Q: What does r2SCAN give for Pd₂Ag₂Al intermetallic in I4/mmm?
A: The spin polarisation of the current, negative for the minority spin is 0.00 %, the lowest plasma frequency of any direction is 6.22 eV, the highest plasma frequency of any direction is 7.58 eV, the resistivity times mean free path is 12.8 10⁻¹⁶ Ω m², the resistivity times mean free path, along the best axis is 11.0 10⁻¹⁶ Ω m² and the resistivity times mean free path, along the worst axis is 13.9 10⁻¹⁶ Ω m².

Q: What does r2SCAN+rVV10 give for Cu2CdSiTe2Se2 in Fmm2?
A: The net magnetic moment is 0.00 μB/atom.

Q: What does r2SCAN give for the (001) surface plane of Al1 As1 Ga2 Te3 in Cm (remark: may be polar)?
A: The surface energy is 0.46 J/m2.

Q: What does PBEsol give for ordered Hf₀.₇₅Zr₀.₂₅N in Pm-3m?
A: The resistivity at 300 K of a square wire 8 nm wide is 16.8 μΩ cm.

Q: What does r2SCAN give for Mn6Sn2CN in P4/mmm?
A: The formation energy is -0.23 eV/atom.

Task: estimate the r2SCAN+U result for Cu3 O18 Se6 Tl2 in P-1.
Answer: calculated band gap 2.09 eV

Task: estimate the Eliashberg theory (on r2SCAN's linear response, with PBEsol's spin-orbit correction) result for HfTi4N4 in I4/m.
Answer: Sommerfeld coefficient γ in r2SCAN, with any correction for spin-orbit coupling 15.84 mJ/(mol K²), superconducting temperature by anisotropic Eliashberg theory in r2SCAN, with any correction for spin-orbit coupling 8.2 K, electron-phonon coupling λ 0.66, superconducting temperature by isotropic Eliashberg theory in r2SCAN, with any correction for spin-orbit coupling 7.4 K, spread of the superconducting gap over the Fermi surface in r2SCAN, with any correction for spin-orbit coupling 60 % and London penetration depth without defects in r2SCAN, with any correction for spin-orbit coupling 62 nm

Q: What does Boltzmann equation in r2SCAN give for LaCrO3 in Pnma?
A: The share of the lattice thermal conductivity that is tunnelling between modes at 300 K by the Boltzmann equation in r2SCAN is 7.26 % and the mean width of the phonons, as a share of their frequency, at 300 K by the Boltzmann equation in r2SCAN is 1.96 %.

Q: What does r2SCAN+rVV10 give for patronite VS4 in C2/c?
A: The bulk modulus is 22 GPa.

Q: What does the Boltzmann equation for a metal (r2SCAN, scaled by Ziman's formula, with PBEsol's spin-orbit correction) give for Ti2TaC2 in C2/c?
A: The phonon-limited resistivity at 77 K by Ziman's formula in r2SCAN, with any correction for spin-orbit coupling is 2.11 μΩ cm.

Task: estimate the HSE06 with spin-orbit coupling result for PbS (lead sulfide) in Pnma.
Answer: calculated band gap 1.32 eV
Experiment gives PbS (phase not stated) a band gap of 0.41 eV (bulk value).

Q: What does a fit to the RPA's screening (on r2SCAN's bands) give for gallium tin telluride (Ga₂SnTe) in I-42d?
A: The inverse range of the screening is 1.13 Å⁻¹.

Task: estimate the HSE06 result for CuAlCl₄ (cuprous aluminum tetrachloride) in P-42c.
Answer: calculated least direct gap 4.63 eV
As measured, CuAlCl4 (P-42c) has an optical gap of 4.3 eV (powder, diffuse reflectance edge).

Q: What does r2SCAN give for the (01-11) surface plane of B1 La1 O5 Sn1 in P3₁ (remark: may be polar)?
A: The surface energy is 1.10 J/m2.

Task: estimate the Eliashberg theory (on r2SCAN's linear response, with PBEsol's spin-orbit correction) result for Hf₂Se (dihafnium selenide) in P-3m1.
Answer: Sommerfeld coefficient γ in r2SCAN, with any correction for spin-orbit coupling 2.61 mJ/(mol K²), superconducting temperature by anisotropic Eliashberg theory in r2SCAN, with any correction for spin-orbit coupling 0.0 K, electron-phonon coupling λ in r2SCAN, with any correction for spin-orbit coupling 0.19, superconducting temperature by isotropic Eliashberg theory in r2SCAN, with any correction for spin-orbit coupling 0.0 K, product of λ and the phonons' mean square energy 39.8 meV² and logarithmic mean energy of the phonons that couple in r2SCAN, with any correction for spin-orbit coupling 10.7 meV

Task: estimate the time-dependent r2SCAN result for dysprosium iridium silicide (DyIr₂Si₂) in P4/nmm.
Answer: main peak of electron energy loss by TDDFT 20.8 eV

Q: What does phonons at Γ and the response to a field (r2SCAN) give for chalcopyrite ZnGeAs2 in I-42d?
A: The static permittivity, as AMSET was given it is 15.1 and the polar phonon's effective energy is 33 meV.

Task: estimate the r2SCAN result for indium vanadium oxide (InV₂O₅) in Cmcm (remark: without scattering by electrons or spins; metallic, and in good metals electrons carry most of the heat; the lattice part leaves out scattering by electrons, so may be too high).
Answer: lattice thermal conductivity along a at 300 K by the Boltzmann equation in r2SCAN 5.21 W/(m K), lattice thermal conductivity along b at 300 K by the Boltzmann equation in r2SCAN 3.77 W/(m K), lattice thermal conductivity along c at 300 K by the Boltzmann equation in r2SCAN 4.37 W/(m K), mean lattice thermal conductivity with one isotope of each element at 300 K by the Boltzmann equation in r2SCAN 4.45 W/(m K) and lattice thermal conductivity in its best direction at 300 K by the Boltzmann equation in r2SCAN 5.21 W/(m K)

Q: What does r2SCAN give for barium palladium arsenide (Ba₂Pd₆As₅) in I4/mmm?
A: The formation energy is -0.71 eV/atom.

Q: What does r2SCAN+U give for Cr1 O12 P3 Ti1 Zn1 in R3c?
A: The shear modulus is 63 GPa and the Young's modulus is 166 GPa.

Task: estimate the r2SCAN+rVV10 result for strontium bismuth oxide (Sr₇Bi₂₃O₄₀) in C2/m.
Answer: calculated band gap 0.00 eV

Q: What does G₀W₀@r2SCAN give for gold niobium selenide (AuNb₂Se₆) in C2/m?
A: The lifetime of electrons at 2 eV by G0W0 is 4.8 fs, the inelastic mean free path of electrons at 2 eV by G0W0 is 0.9 nm, the inelastic mean free path of electrons at 5 eV by G0W0 is 0.6 nm, the lifetime of holes at 2 eV by G0W0 is 7.0 fs and the inelastic mean free path of holes at 2 eV by G0W0 is 1.7 nm.

Task: estimate the r2SCAN+U result for vanadium oxide (V₁₂O₂₉) in C2/m (remark: the magnetic order is undecided).
Answer: largest atomic moment 0.40 μB, magnetisation 0.05 T, size of the spin polarisation at Fermi level 99 % and lead of parallel spins over the best other order 0.0 meV per magnetic atom

Q: What does r2SCAN with independent particles and HSE06's gap, at 800 nm give for MgTa₂O₆ (magnesium tantalate) in Pbcn (gap: HSE06, wavelength: 800, thickness: 500)?
A: The refractive index at 800 nm, if that lies below the direct gap is 2.05 and the birefringence at 800 nm, if that lies below the direct gap is 0.070.